Computed values

At the GFN1-xTB (tight binding) level, Al3AsIn2P4 (#160) shows a B0 of 67 GPa.
At the DFT-r2SCAN level, the Mn-Pd-In compound MnPd2In (#225) (biaxially strained by +1.5% in the (001) plane, cell otherwise fixed) shows an electronic density of states near the Fermi level (within about 0.2 eV) of 0.414 states/eV per atom, a mean carrier speed at the Fermi energy of 8.585 10⁵ m/s, a spin polarization near EF of -16.77 %, a highest spin magnetic moment among all atomic sites of 4.357 μ_B, a ΔE vs. the undeformed cell of 5.984 meV atom⁻¹ and a mean in-plane stress (negative in compression) of 3.820 GPa. Experimentally, unstrained MnPd2In (Fm-3m) has an ordered moment of 4.3 μB (for Mn, by neutron diffraction).
According to DFT-PBEsol, TiTa2Sb (P42/mmc) (remark: without LO-TO splitting) has a top zone-centre optical mode of 282 1/cm.
At the PET-OMat-S (machine-learned potential) level, CdMg4Se4Te (Imm2) shows a B0 of 42 GPa.
At the DFT-r2SCAN level, CdO6SnTe (#149) shows an atomic volume of 12.9 A^3/atom.
According to DFT-HSE06, B33 NiTi (#63) (biaxially strained by -1.5% in the (001) plane) has a lowest ω_opt(Γ) (< 0 if imaginary) of 168.7 1/cm.
At the DFT-PBEsol level, AlYSn2 (I4/mmm) shows a bulk resistivity at room temperature of 15.2 μΩ-cm.
At the DFT-r2SCAN level, Ca2SnS3 (Immm) (remark: doubtful: the cell's symmetry or starting geometry may have kept it from a lower structure) shows an average electron effective mass of 0.21 m_0.
According to SevenNet-l3i5 (machine-learned potential), Be5Hf (P6/mmm) has an atomic volume of 10.1 A^3/atom.
At the HISS level, CeHg (Pm-3m) shows a calculated energy band gap of 0.00 eV.
At the DFT-HSE06 level, lutetium titanium niobium germanide (Lu2TiNbGe2) (#115) shows an atomic volume of 20.1 A^3/atom.
According to OFR2, Sr2Zn4AlGaGe2 (Amm2) has an atomic volume of 19.7 A^3/atom.
At the PET-OMAD-S (machine-learned potential) level, the Sc-Zr-In compound Sc2ZrIn (#123) (biaxially strained by -1% in the (001) plane) (remark: doubtful: it relaxed to a cell whose proportions differ from the given one's by over 8%) shows a lowest ω_opt(Γ) (< 0 if imaginary) of 94.39 1/cm.
At the DFT-HSE06 level, Ni2In-type Mg2Si shows a calculated energy band gap of 0.00 eV. In the lab, Mg2Si (Fm-3m) shows a band gap of 0.78 eV (0 K).
At the GAM level, TiSe2 (P21/c) shows a lowest ω_opt(Γ) (< 0 if imaginary) of 38.80 1/cm.
At the PET-OMAD-S (machine-learned potential) level, YZrF6 (Fm-3m) (+0.5% uniaxial strain along [110]) (remark: without LO-TO splitting) shows a top zone-centre optical mode of 573 1/cm.
According to DFT (LDA), the Pt-Cd-In compound Pt9CdIn2 (#164) (remark: doubtful: it includes the strain energy of another functional's geometry) has a formation enthalpy of -0.30 eV atom⁻¹.
According to DFT-HSE06, the Y-Co-Ga compound Y3Co2Ga (#123) (biaxially strained by -2.25% in the (001) plane, cell otherwise fixed) has a lowest ω_opt(Γ) (< 0 if imaginary) of 89.51 1/cm.
According to DFT-PBEsol, Mg6S5Se (#189) has a mean electronic dielectric constant ε∞ of 5.755, a directionally averaged long-wavelength refractive index of 2.399 and a signed birefringence (nε − nω) of 0.007.
At the DFT-r2SCAN level, FrRb2TaO4 (I-42m) shows a formation enthalpy of -2.39 eV atom⁻¹.
According to r2SCAN+D4, I3Li7O2 (#139) has a lowest ω_opt(Γ) (< 0 if imaginary) of 52.21 1/cm, a mean electronic dielectric constant ε∞ of 3.813 and a directionally averaged long-wavelength refractive index of 1.953.
According to OFR2, monoclinic HfO2 (#14) has a calculated energy band gap of 4.09 eV. When it is measured, the band gap is 5.7 eV (monoclinic).
According to DFT-HSE06, AgCuPS4 (#82) (biaxially strained by -4.5% in the (001) plane, cell otherwise fixed) has an electronic density of states near the Fermi level (within about 0.2 eV) of 0.513 states/eV per atom, a ΔE vs. the undeformed cell of 26.22 meV atom⁻¹ and a mean in-plane stress (negative in compression) of -4.513 GPa.
At the DFT-PBEsol level, MgCd3S3Se (Pm) shows a formation enthalpy of -0.81 eV atom⁻¹.
At the MACE-MPA-0 (machine-learned potential) level, the Mg-La-Sn compound MgLaSn (#129) (remark: without LO-TO splitting) shows a top zone-centre optical mode of 220 1/cm.
According to DFT-HSE06, Ag2In2S3Se (#5) (biaxially strained by +0.5% in the (001) plane) has a calculated minimum direct band gap of 1.372 eV, a ΔE vs. the undeformed cell of 0.256 meV atom⁻¹ and a mean in-plane stress (negative in compression) of 0.316 GPa.
According to DFT-HSE06, the Sr-Mg-Au-Sn compound SrMgAu2Sn2 (#164) has a formation enthalpy of -0.54 eV atom⁻¹.
According to PBE0-1/3, AgRhGeS4 (Imma) has a calculated minimum direct band gap of 2.704 eV.
According to DFT-PBEsol, ordered Cd0.5Zn0.5Se (#115) (biaxially strained by -2% in the (001) plane) has a lowest ω_opt(Γ) (< 0 if imaginary) of 48.53 1/cm.
According to DFT-PBEsol, CaMn2P2 (P-3m1) (-0.75% uniaxial strain along [0001]) has a net spin moment of 0.66 Bohr magnetons per atom.
According to DFT-PBEsol, KNa2P (Fm-3m) has a lowest ω_opt(Γ) (< 0 if imaginary) of 125.6 1/cm and a signed birefringence (nε − nω) of 0.000.
According to PET-MAD-S 1.6 (machine-learned potential), Zn2HfO4 (Imma) has an isotropic shear modulus μ (Hill approximation) of 62.84 GPa, a Hill-averaged Young's modulus of 166.6 GPa, a ν (Hill average) of 0.325, a longitudinal wave velocity of the polycrystalline aggregate of 5.659 km/s, a speed of sound (shear waves, polycrystal) of 2.880 km/s and a θD^el of 423.4 K.